Computed values

Task: estimate the Stillinger-Weber (force field) result for Hg4Zn5CdS6Te4 (Cm).
Answer: mean atomic volume 26 Å³/atom

Q: What does r²SCAN give for AgAu2CuNi4Pb8 (C2/m)?
A: The mean atomic volume is 21 Å³/atom.

Task: estimate the BEEF-vdW result for Hf3InN4Zr2 (Cm).
Answer: mean atomic volume 15 Å³/atom

Q: What does r²SCAN give for Au3Cu3Y8Zn2 (I4/mmm)?
A: The mean atomic volume is 22 Å³/atom.

Q: What does r²SCAN give for Se4VY (I41/a)?
A: The mean atomic volume is 25 Å³/atom.

Q: What does HSE give for HfO8TiZr2 (C222)?
A: The mean atomic volume is 13 Å³/atom.

Q: What does r²SCAN give for Pd3W (I4/mmm)?
A: The mean atomic volume is 15 Å³/atom.

Q: What does r²SCAN+D3(BJ) give for Ca2MgTeS2 (Immm)?
A: The mean atomic volume is 24 Å³/atom.

Task: estimate the GGA-PBEsol result for CrMn4Ti3 (P4/mmm).
Answer: mean atomic volume 12 Å³/atom

Q: What does GGA-PBEsol give for YNiCuZn (R3m)?
A: The mean atomic volume is 16 Å³/atom.

Task: estimate the r²SCAN result for tetragonal rutile vanadium(IV) oxide.
Answer: mean atomic volume 10 Å³/atom
Experiment gives it a volume of 9.77 Å³/atom (diffraction).

Task: estimate the r²SCAN result for Ag3BiO4 (P-43n).
Answer: mean atomic volume 14 Å³/atom

Q: What does r²SCAN give for Mn4Pb3Sc4Si (I4mm)?
A: The mean atomic volume is 21 Å³/atom.

Task: estimate the r²SCAN result for AgFr3K2PSb (R3m).
Answer: mean atomic volume 40 Å³/atom

Q: What does r²SCAN give for Hf2Zr2PtCu (Pm)?
A: The mean atomic volume is 19 Å³/atom.

Task: estimate the r²SCAN result for Co4Fe3Ni (P-4m2).
Answer: mean atomic volume 11 Å³/atom

Task: estimate the PET-OMat-S (machine-learned potential) result for InSe4Y5 (I4/m).
Answer: mean atomic volume 25 Å³/atom

Task: estimate the GGA-PBEsol result for Y7LuC3N (R3m).
Answer: mean atomic volume 21 Å³/atom

Q: What does rev-vdW-DF2 give for CdHgSe4Sn2 (Pm) (remark: doubtful: two programs disagree under rev-vdW-DF2)?
A: The mean atomic volume is 31 Å³/atom.

Task: estimate the GGA-PBEsol result for Al2CuRh (Cmme).
Answer: mean atomic volume 13 Å³/atom

Q: What does GGA-PBEsol give for ZrTi2VN4 (R-3m)?
A: The mean atomic volume is 10 Å³/atom.

Q: What does r²SCAN+SOC give for Bi2Pd (Fm-3m)?
A: The mean atomic volume is 27 Å³/atom.
Experimentally, Bi2Pd (I4/mmm) has a volume of 24.46 Å³/atom (diffraction).

Q: What does PBE0 give for CaCs2S4Zn2 (C2/m)?
A: The mean atomic volume is 27 Å³/atom.

Q: What does GGA-PBEsol give for GeIr2Pb (Pmc21)?
A: The mean atomic volume is 18 Å³/atom.

Q: What does GGA-PBEsol give for AlSbTe3 (P21/m)?
A: The mean atomic volume is 35 Å³/atom.

Q: What does r²SCAN give for Cu8Sn (I4/mmm)?
A: The mean atomic volume is 13 Å³/atom.

Task: estimate the r²SCAN result for PbTiO3 (C2/m).
Answer: mean atomic volume 14 Å³/atom
When PbTiO3 (P4mm) is measured, the volume is 12.62 Å³/atom (298 K, diffraction).

Task: estimate the GGA-PBEsol result for Co2Ga2Sr (I4/mmm).
Answer: mean atomic volume 17 Å³/atom

Q: What does r²SCAN give for Al2AsGa2P3 (Cmm2)?
A: The mean atomic volume is 21 Å³/atom.

Q: What does r²SCAN give for VRh5 (Amm2)?
A: The mean atomic volume is 14 Å³/atom.

Task: estimate the PBEsol+D3(BJ) result for CaCl8SrZn2 (I-4).
Answer: mean atomic volume 23 Å³/atom

Q: What does MACE-MPA-0+D3(BJ) (machine-learned potential) give for Hg2O4SrZn (P2/m)?
A: The mean atomic volume is 17 Å³/atom.